First-principles data

PBE predicts that In2BAs3 [P3m1] has a bulk modulus B of 58 GPa.
PBE gives TiHfCN [P4/mmm] a lowest Γ-point phonon frequency excluding acoustic modes (imaginary reported as negative) of 218.8 cm^-1.
PBE predicts that a 2D form of SnSe2 (on the lattice of SnS2) (remark: without LO-TO splitting) has a top zone-centre optical mode of 270 cm^-1.
In experiments on unstrained SrC2 (I4/mmm), the highest zone-centre phonon is 1850 cm⁻¹ (powder). PBE predicts that monoclinic SrC2 (-3% uniaxial strain along [001]) (remark: without LO-TO splitting) has a top zone-centre optical mode of 1868 cm^-1.
LAK predicts that InSc4YN6 [C2/m] (remark: doubtful) has a CBM effective mass of 0.42 m₀.
PET-OMat-S (machine-learned potential) gives Ti2WHfSi4 [Pm] a formation energy from the elements of -0.58 eV atom⁻¹.
rev-vdW-DF2 gives ordered WSnS2.5Te1.5 [P3m1] (-0.5% biaxial strain in the (0001) plane) a DOS within ~0.4 eV of EF of 0.275 states/eV per atom, a strain-induced change in total energy of 0.537 meV/atom and a mean in-plane stress σ∥ (positive = tensile) of -0.799 GPa.
PBEsol predicts that Ni2Pt4Ge3 [Amm2] has a formation energy from the elements of -0.34 eV atom⁻¹.
HSE06 predicts that Cu3TeS3Cl [R3m] (+1.6% biaxial strain in the (0001) plane) has a calculated bandgap of 1.48 eV.
PBE+D3(BJ) predicts that MoVSe3Te [P3m1] has a net spin moment of 0.14 μB per atom.
PBE predicts that ordered Ga0.5Al1.5BN3 [Cm] (remark: doubtful: it includes the strain energy of another functional's geometry) has a formation energy from the elements of -0.73 eV atom⁻¹.
optB88-vdW gives ScB7N8 [Imm2] (remark: doubtful: it includes the strain energy of another functional's geometry) a formation energy from the elements of -0.86 eV atom⁻¹.
RPBE predicts that Cu6PtNi [Fm-3m] has a mean atomic volume of 12.8 Å³ per atom.
LAK predicts that Ni3CoSi8 [Pm-3m] (remark: doubtful: it includes the strain energy of another functional's geometry) has a formation energy from the elements of -0.22 eV atom⁻¹.
LDA gives NaC12 [P6/mmm] a DOS within ~0.4 eV of EF of 0.132 states/eV per atom.
LDA predicts that SnCSi2O8 [C2] (at 2 GPa) has a CBM effective mass of 0.62 m₀.
PET-OMAD-S+D3(BJ) (machine-learned potential) gives AlGa2N3 [I-4m2] an elastic stiffness constant C44 of 147.8 GPa, a Poisson's ratio (Voigt–Reuss–Hill average) of 0.272, a theoretical Vickers hardness (Hv, empirical model) of 15.69 GPa, a longitudinal acoustic velocity (polycrystalline average) of 7.910 km s⁻¹, an aggregate shear-wave velocity VS of 4.428 km s⁻¹ and a θD from elastic constants of 662.1 K.
In the lab, unstrained AlFe2B2 (Cmmm) shows a volume of 9.28 Å³/atom (diffraction). PBE gives AlFe2B2 MAB phase (+0.5% biaxial strain in the (100) plane) a mean atomic volume of 9.2 Å³ per atom.
PBEsol predicts that a 2D form of MoSeTe (+1.5% biaxial strain in its plane) (remark: doubtful) has an electron affinity of 4.88 eV.
PBEsol gives MgCdZn2O4 [P3m1] (-1% biaxial strain in the (11-20) plane) a lattice constant a of 3.300 angstrom, a c of 10.72 angstrom, a mass per unit volume of 5.384 g/cm3, an average distance from each atom to its closest neighbor of 1.986 angstrom, a smallest first-neighbour distance of magnesium of 1.952 angstrom and a maximum distance from Mg to its first-shell neighbors of 1.993 angstrom.
PET-OMat-S (machine-learned potential) predicts that ordered Ta0.4Nb0.6P [P-6m2] has a bulk modulus B of 191 GPa.
LAK gives MoW2Se9 [Cmmm] a DOS within ~0.4 eV of EF of 0.724 states/eV per atom.
PBE predicts that ordered Si0.5Ge0.5 [P3m1] (at 2 GPa) has a calculated direct band gap of 0.451 eV.
PBEsol gives Cu2As [P4/nmm] a calculated bandgap of 0.00 eV.